Simulation summary

SnS6 in #2 | r2SCAN+rVV10 | shear modulus μ: 12 GPa | Young's modulus of elasticity: 29 GPa
CaPtGa2O5 in Pnma | r2SCAN meta-GGA | total magnetic moment per atom: 0.00 Bohr magnetons per atom
Mg3V2O5 in #71 | r2SCAN+U | shear modulus μ: 123 GPa | Young's modulus of elasticity: 298 GPa
CoGaTaS5 in #156 | HSE06+D3 (remark: the magnetic order is undecided) | total magnetic moment per atom: 0.10 Bohr magnetons per atom
HgWI6 in #2 | r2SCAN+rVV10 | volume per atom: 39.7 Å^3/atom
LiCaAs in P-62m, (11-20) surface | r2SCAN meta-GGA (remark: may be polar) | E_surf: 0.96 J m⁻²
Sr5O3 in P4/nmm | r2SCAN meta-GGA | maximum local magnetic moment: 0.05 μ_B | μ_0M_s: 0.00 T | energy change from FM to the most stable non-FM ordering: 26 meV per magnetic atom
CsMgMnBi2 in #119 | r2SCAN meta-GGA | mass per unit volume: 5.97 g/cc | formation energy with respect to competing phases: 19 meV atom⁻¹ | E_coh per atom: 2.42 eV/atom | density of states at the Fermi energy: 0.32 per eV per atom
CuSnCl3 in #167 | HSE06 hybrid DFT | calculated min. direct gap: 3.11 eV | calculated band gap with SOC: 2.94 eV
V7Tc7Ni3Al4B14 in #38 | r2SCAN meta-GGA | mass per unit volume: 7.07 g/cc | formation energy with respect to competing phases: 3 meV atom⁻¹ | E_coh per atom: 6.15 eV/atom | density of states at the Fermi energy: 0.45 per eV per atom
MnSc2Se4 in #12 | r2SCAN+rVV10 | volume per atom: 22.7 Å^3/atom
SrLa3As3 in #161, without spin polarization | r2SCAN meta-GGA | mass per unit volume: 6.04 g/cc | E_coh per atom: 4.67 eV/atom | density of states at the Fermi energy: 0.854 per eV per atom
double perovskite Nd2CoMnO6 | r2SCAN+U | bulk modulus B0: 174 GPa
Cr2Co4P3 in #174 | r2SCAN meta-GGA | formation energy per atom: -0.50 eV/atom
WC-type OsB | r2SCAN meta-GGA | formation energy per atom: -0.26 eV/atom
Mg3Ru2In5 in #67 | r2SCAN meta-GGA | volume per atom: 23.6 Å^3/atom
K10MgSc8GeS20 in #10, (130) slab | r2SCAN meta-GGA | E_surf: 0.46 J m⁻²
KTaO3 in #221 | DFT (PBEsol) | volume per atom: 12.7 Å^3/atom; vs expt.: volume = 12.69 Å³/atom (298 K, diffraction)
RuPoBr6 in #1 | r2SCAN+rVV10 | volume per atom: 32.4 Å^3/atom
WAsO4 in P1 | r2SCAN+rVV10 | volume per atom: 15.0 Å^3/atom
CoTa2O7 in #2 | r2SCAN+U+rVV10 | maximum local magnetic moment: 0.30 μ_B | μ_0M_s: 0.00 T
Mg2PdF6 in #162, transition: Néel | r2SCAN fit to orders, Monte Carlo | T_N (fit to magnetic configurations): 19 K
InGa5N4 in #36 | r2SCAN meta-GGA | formation energy per atom: -0.38 eV/atom
CuBe2GaSe4 in #82 | the RPA on formation and cohesion (on r2SCAN's orbitals) | RPA formation energy: -0.82 eV/atom | E_coh (RPA): 3.55 eV/atom
Li3CaCuTe3 in #119, (112) slab | r2SCAN+rVV10 | E_surf: 0.49 J m⁻²
Ba2GdRuO6 in Fm-3m | r2SCAN meta-GGA | formation energy per atom: -2.71 eV/atom
Ti4MoNi3 in #123 | r2SCAN meta-GGA | volume per atom: 14.0 Å^3/atom
Hf2Mo2N in #129 | r2SCAN meta-GGA | mass per unit volume: 12.34 g/cc | formation energy with respect to competing phases: 190 meV atom⁻¹ | E_coh per atom: 6.44 eV/atom | density of states at the Fermi energy: 0.83 per eV per atom
coesite (SiO2) in C2/c | r2SCAN meta-GGA | calculated Eg: 6.53 eV; vs expt.: SiO2 (phase not stated): band gap = 9.0 eV (indirect)
La2CuSiN4 in #2 | r2SCAN meta-GGA | formation energy per atom: -1.12 eV/atom
CuSe in #129 | r2SCAN+rVV10 | total magnetic moment per atom: 0.00 Bohr magnetons per atom
CoSnO4 in #14 | r2SCAN+U+rVV10 | mass per unit volume: 6.53 g/cc | formation energy with respect to competing phases: 151 meV atom⁻¹